First-principles data

[BEEF-vdW] Sc3Ni2Hg (#123): volume per atom = 18 Å^3/atom
[r²SCAN] Fe4CoSn4 (#87): volume per atom = 19 Å^3/atom
[MACE-MPA-0 (machine-learned potential)] Pd3RuTe6 (Cm): volume per atom = 25 Å^3/atom
[PET-OMat-S (machine-learned potential)] Ca2TaO3 (Immm), at 4 GPa: volume per atom = 12 Å^3/atom
[SCAN+rVV10] CrB-type vanadium monoboride (#63): volume per atom = 9 Å^3/atom [measured: volume = 9.16 Å³/atom (295 K, diffraction)]
[MACE-MPA-0 (machine-learned potential)] CdAl4As2P2S (#6), (001)-plane biaxial strain: -0.75%: volume per atom = 22 Å^3/atom
[optB88-vdW] SbSe (#164): volume per atom = 29 Å^3/atom
[GGA-PBEsol] Fr2Pt2Br3Cl3 (R-3m): volume per atom = 27 Å^3/atom
[TM] NbOs3 (#221): volume per atom = 15 Å^3/atom
[GGA-PBEsol] Au3AgIn5 (#119): volume per atom = 23 Å^3/atom
[GGA-PBEsol] Sc2Mn4SiGeC2 (#38): volume per atom = 13 Å^3/atom
[PET-OMat-S+D3(BJ) (machine-learned potential)] silver thioarsenate (#31): volume per atom = 22 Å^3/atom [measured: volume = 22.33 Å³/atom (diffraction)]
[HSE] La3Rh2NiSn3 (#189): volume per atom = 22 Å^3/atom
[r²SCAN] LaPo (Fm-3m) (remark: doubtful): volume per atom = 37 Å^3/atom
[HSE] KAlTe2 (#84): volume per atom = 50 Å^3/atom
[r²SCAN] Pb3CdSSe3 (P4mm): volume per atom = 27 Å^3/atom
[GGA-PBEsol] Pb2Mg6Se4Te3S (#42), (001)-plane biaxial strain: -2%: volume per atom = 31 Å^3/atom
[r²SCAN] PbMgSe2 (P4/mmm): volume per atom = 23 Å^3/atom
[HSE] TiCoNiZn (#216): volume per atom = 12 Å^3/atom
[mBEEF] scandium bismuthide (#198): volume per atom = 25 Å^3/atom
[PET-OMAD-S (machine-learned potential)] 33R-silicon carbide, at 4 GPa: volume per atom = 10 Å^3/atom [measured: SiC (P3m1) at ambient pressure: volume = 10.33 Å³/atom (diffraction)]
[r²SCAN] Nb15Mo (#65): volume per atom = 18 Å^3/atom
[SOGGA11] WO3 (P-421m), -1.6% uniaxial strain along [001]: volume per atom = 14 Å^3/atom [measured: unstrained WO3 (P21/c): volume = 13.22 Å³/atom (diffraction)]
[PET-OMat-S (machine-learned potential)] Ni3Te4 (C2/m): volume per atom = 20 Å^3/atom